DFT results

r²SCAN predicts that Ca3Ti2O7 in Imm2 has a mean atomic volume of 12.1 A^3/atom. r²SCAN gives NiAgCu12Ge2 in Imm2 a mean atomic volume of 12.2 A^3/atom. LDA gives Au2 C1 Co1 Mg1 in P4/mmm (remark: doubtful) a mean atomic volume of 13.8 A^3/atom. r²SCAN predicts that HfSnO4 in P4/nmm has a mean atomic volume of 10.8 A^3/atom. GAM gives Cu1 Pd2 Sn4 in R-3m (+2% (11-20) biaxial strain) a mean atomic volume of 22.8 A^3/atom. r²SCAN predicts that Nb1 Sn6 V2 in C222 has a mean atomic volume of 20.3 A^3/atom. In the lab, unstrained NaSbS2 (P-1) shows a volume of 23.95 Å³/atom (diffraction). PET-OMAD-S (machine-learned potential) gives NaSbS2 (sodium metathioantimonite) in C2/m (+3% (001) biaxial strain) a mean atomic volume of 23.5 A^3/atom. rVV10 gives fcc argon (under an applied pressure of 1.5 GPa) a mean atomic volume of 29.1 A^3/atom.